Computed values

W3SnS4Se4 in Pmm2, no. 25 was studied in r2SCAN+rVV10 (remark: doubtful: it includes the strain energy of another functional's geometry), where its energy of formation equals -0.5 eV per atom. Within PET-OMAD-S (machine-learned potential), Zr5Al2C3 in R-3m (-2.4% uniaxial strain along [0001]) is found to have an energy relative to the unstrained cell of 5.154 meV/atom and a uniaxial stress, positive in tension of -4.508 GPa. Within PBEsol, SrInBi in P63/mmc, no. 194 (lattice fixed to that of SrAgBi) is found to have a density of states within about 0.2 eV of the Fermi level of 0.540 states/eV per atom. InAlO3 in Pm-3m, no. 221 was studied in PBE, where its density equals 6.139 g/cm³, its mean distance to the nearest neighbour equals 2.012 Å, its lattice constant a equals 3.717 Å and its mean distance from the In site to its 12 nearest neighbours equals 2.628 Å. Pb3C2Ge in P3m1, no. 156 (+1.5% biaxial strain in (0001), no Poisson relaxation) was studied in PBE, where its mean distance to the nearest neighbour equals 2.413 Å, its shortest distance from C to its first shell of neighbours equals 2.302 Å and its longest distance from C to its first shell of neighbours equals 2.443 Å. 1T-TiSe2 in P-3m1, no. 164 was studied in r2SCAN+D3(BJ), where its volume equals 22 Å³ per atom. In the lab, TiSe2 (P-3m1) shows a volume of 21.60 Å³/atom (diffraction). SrRuO3 in I4/mcm (-3% biaxial strain in the (001) plane, other dimensions held) was studied in PBEsol (remark: doubtful), where its energy relative to the unstrained cell equals 30.59 meV/atom and its mean in-plane stress, positive in tension equals -14.10 GPa. ordered CdS0.5Se0.5 in P4/mmm, no. 123 (-0.8% uniaxial strain parallel to [001]) was studied in PBEsol, where its lowest optical phonon at the zone centre (negative if imaginary) equals 34.98 cm⁻¹.